DFT results

Calculations on the Nb_Ti defect in half-Heusler TiFeSb (1/8 substitution) with DFT-PBE yield a lattice constant a of 5.965 Å, a mean distance from the doped site to its 4 nearest neighbours of 2.566 Å and a change in volume per atom of -0.242 %.

With DFT-PBE, we obtain for the S_N defect (site 1 of 4) in Ge2 N4 Si1 (P2_1/m, No. 11) (1/16 substitution) a lattice constant a of 8.110 Å, a lattice constant b of 3.078 Å, a lattice constant c of 8.148 Å, a mean distance from the doped site to its 3 nearest neighbours of 2.224 Å and a change in volume per atom of 6.162 %.

Calculations on the Nb_Ti defect in Ge2 O6 Sn1 Ti1 (R3m, No. 160) (1/4 substitution) with DFT-PBE yield a lattice constant a of 5.698 Å, a lattice constant c of 14.51 Å, a mean distance from the doped site to its 6 nearest neighbours of 2.029 Å and a change in volume per atom of 1.845 %.

Calculations on the S_Cl defect (site 2 of 3) in Ag1 Cl5 Na4 (Immm, No. 71) (1/15 substitution) with DFT-PBE yield a lattice constant a of 4.020 Å, a lattice constant b of 5.654 Å, a lattice constant c of 20.00 Å, a mean distance from the doped site to its 6 nearest neighbours of 2.783 Å and a change in volume per atom of 0.023 %.

Calculations on trigonal Li2ZrF6 with DFT-PBEsol yield a lattice constant a of 4.967 Å and a lattice constant c of 4.637 Å. When Li2ZrF6 (P-31m) is measured, a = 4.98, c = 4.66 Å.

With DFT-PBEsol, we obtain for ordered Cd0.5Zn0.5 (Pm-3m, No. 221) a lattice constant a of 3.298 Å, a density of 8.234 g/cm³, a mean distance to the nearest neighbour of 2.856 Å and a mean distance from Cd to its 8 nearest neighbours of 2.856 Å.

Calculations on Mg substituting for Na (site 2 of 2) in Na2TaNbO6 (R3) (1 in 6) with DFT-PBE yield a lattice constant a of 5.482 Å, a lattice constant c of 13.87 Å, a mean distance from the doped site to its 6 nearest neighbours of 2.221 Å and a change in volume per atom of -1.930 %.

With DFT-r2SCAN, we obtain for Sn substituting for Ga (site 4 of 5) in Ga5AlAs6 (Pm) (1 in 10) a lattice constant a of 7.020 Å, a lattice constant b of 4.058 Å, a lattice constant c of 9.920 Å, a mean distance from the doped site to its 4 nearest neighbours of 2.631 Å and a change in volume per atom of 3.425 %.

Calculations on O24 P6 Pb1 Ti4 (R-3, No. 148) with DFT-PBEsol yield a lattice constant a of 8.387 Å and a lattice constant c of 22.67 Å.

With DFT-PBE, we obtain for Al2 N1 P1 (P3m1, No. 156) a lattice constant a of 3.489 Å and a lattice constant c of 5.795 Å.

Calculations on the Sc_Ti defect in tetragonal SrTiO3 (1/8 substitution) with DFT-PBEsol yield a lattice constant a of 5.530 Å, a lattice constant c of 7.861 Å, a mean distance from the doped site to its 6 nearest neighbours of 2.049 Å and a change in volume per atom of 1.838 %.

Calculations on S1 Se5 Sn3 (P3m1, No. 156) with PBE+D3(BJ) yield a lattice constant a of 3.806 Å and a lattice constant c of 18.09 Å.

With DFT-PBE, we obtain for the Ga_Pb defect in nadorite (PbSbO2Cl) (1/6 substitution) a lattice constant a of 5.624 Å, a lattice constant b of 12.61 Å, a lattice constant c of 5.491 Å, a mean distance from the doped site to its 4 nearest neighbours of 2.114 Å and a change in volume per atom of -1.211 %.

Calculations on the Br_S defect in rhombohedral Cr2S3 (1/18 substitution) with DFT-r2SCAN yield a lattice constant a of 5.993 Å, a lattice constant c of 17.06 Å, a mean distance from the doped site to its 4 nearest neighbours of 2.658 Å and a change in volume per atom of 2.577 %.

With DFT-r2SCAN, we obtain for the S_I defect in a sheet of I2 Zn1 (1/24 substitution) a lattice constant a of 4.138 Å, a height between the outermost atoms of 3.571 Å, a mean distance from the doped site to its 2 nearest neighbours of 2.285 Å and a change in area per atom of -1.796 %.

Calculations on rock-salt YbSe with DFT-r2SCAN yield a lattice constant a of 5.823 Å, a density of 8.477 g/cm³, a mean distance to the nearest neighbour of 2.912 Å and a mean distance from Se to its 6 nearest neighbours of 2.912 Å. Measurements on YbSe (Fm-3m) find a = 5.93 Å.

Calculations on tetragonal FeTe (P4/nmm) with rev-vdW-DF2 yield a lattice constant a of 3.618 Å, a lattice constant c of 6.457 Å, a density of 7.207 g/cm³, a mean distance to the nearest neighbour of 2.567 Å and a mean spacing of the layers of 6.457 Å. Experimentally, FeTe (P4/nmm) has a = 3.81, c = 6.276 Å (powder X-ray diffraction) and a density of 6.8 g/cm³ (tetragonal, 298 K).

With DFT-PBEsol, we obtain for the Bi_As defect in As2 Cu1 Ni1 Sr1 (I-4m2, No. 119) (1/10 substitution) a lattice constant a of 4.173 Å, a lattice constant c of 10.44 Å, a mean distance from the doped site to its 4 nearest neighbours of 2.672 Å and a change in volume per atom of 3.576 %.

Calculations on the Ga_Zn defect (next to 4 S) in ordered ZnS0.8Se0.2 (I-4, No. 82) (1/15 substitution) with DFT-PBE yield a lattice constant a of 8.750 Å, a lattice constant c of 5.532 Å, a mean distance from the doped site to its 4 nearest neighbours of 2.502 Å and a change in volume per atom of 1.609 %.

With DFT-PBEsol, we obtain for the O_N defect (next to 3 Mo and 3 W) in ordered W0.25Mo0.75N (P-6m2, No. 187) (6.25% O doping) a lattice constant a of 2.837 Å, a lattice constant c of 11.40 Å, a mean distance from the doped site to its 6 nearest neighbours of 2.233 Å and a change in volume per atom of 0.485 %.

Calculations on the Lu_La defect in alpha-ThSi2-type LaSi2 (1/10 substitution) with DFT-PBE yield a lattice constant a of 4.306 Å, a lattice constant c of 13.84 Å, a mean distance from the doped site to its 12 nearest neighbours of 3.176 Å and a change in volume per atom of -1.499 %.

Calculations on Pt1 S2 Se2 Sn1 (C2/m, No. 12) with PBE+D3(BJ) yield a lattice constant a of 12.89 Å, a lattice constant b of 3.683 Å, a lattice constant c of 6.384 Å, a density of 6.595 g/cm³, a mean distance to the nearest neighbour of 2.484 Å and a β of the conventional cell of 117.1 °.

Calculations on Fe (Fm-3m, No. 225) with DFT-PBEsol yield a lattice constant a of 3.405 Å. When Fe (Fm-3m) is measured, a = 3.59 Å (fcc, metastable fcc phase).

Calculations on the Cd_Al defect in Al1 Cu3 (P4/mmm, No. 123) (1/8 substitution) with DFT-PBE yield a lattice constant a of 3.700 Å, a lattice constant c of 3.750 Å, a mean distance from the doped site to its 12 nearest neighbours of 2.693 Å and a change in volume per atom of 1.585 %.

With DFT-r2SCAN, we obtain for Al substituting for Zn (4-fold site) in Zn2Sn3O8 (P63mc) (1 in 4) a lattice constant a of 6.280 Å, a lattice constant c of 9.320 Å, a mean distance from the doped site to its 4 nearest neighbours of 1.853 Å and a change in volume per atom of 0.631 %.

Calculations on Br substituting for S (site 1 of 4) in MoSSe (Cm) (25% Br) with PBE+D3(BJ) yield a lattice constant a of 25.91 Å, a lattice constant b of 3.225 Å, a lattice constant c of 5.571 Å, a mean distance from the doped site to its 3 nearest neighbours of 2.656 Å and a change in volume per atom of 2.541 %.

Calculations on the Sn_P defect (next to 3 B and 1 Ga) in B1 Ga1 P2 (R3m, No. 160) (+1.6% biaxial strain in the (0001) plane (cubic {111}), 1 in 14 substituted) with DFT-PBE yield a lattice constant a of 3.602 Å, a lattice constant c of 17.91 Å, a mean distance from the doped site to its 4 nearest neighbours of 2.417 Å and a change in volume per atom of 1.526 %.

Calculations on C1 N3 Ti4 (Cmmm, No. 65) with DFT-PBE yield a lattice constant a of 6.039 Å, a lattice constant b of 8.547 Å and a lattice constant c of 3.017 Å.

With DFT-PBEsol, we obtain for Ni1 Pt3 Si4 (Pm, No. 6) a lattice constant a of 5.425 Å, a lattice constant b of 3.559 Å and a lattice constant c of 5.857 Å.

Calculations on the Ga_Ca defect in Ca4 O5 Zn1 (I4/m, No. 87) (8.33% Ga doping) with DFT-PBE yield a lattice constant a of 7.505 Å, a lattice constant c of 4.763 Å, a mean distance from the doped site to its 6 nearest neighbours of 2.405 Å and a change in volume per atom of 0.320 %.

With DFT-PBEsol, we obtain for R8 Si (R-3, No. 148) (biaxially strained by -1% in the (0001) plane) a lattice constant a of 9.275 Å and a lattice constant c of 5.641 Å.

With DFT-PBE, we obtain for the S_N defect in ε-Fe3N (1/6 substitution) a lattice constant a of 4.724 Å, a lattice constant c of 4.373 Å, a mean distance from the doped site to its 6 nearest neighbours of 2.145 Å and a change in volume per atom of 4.402 %.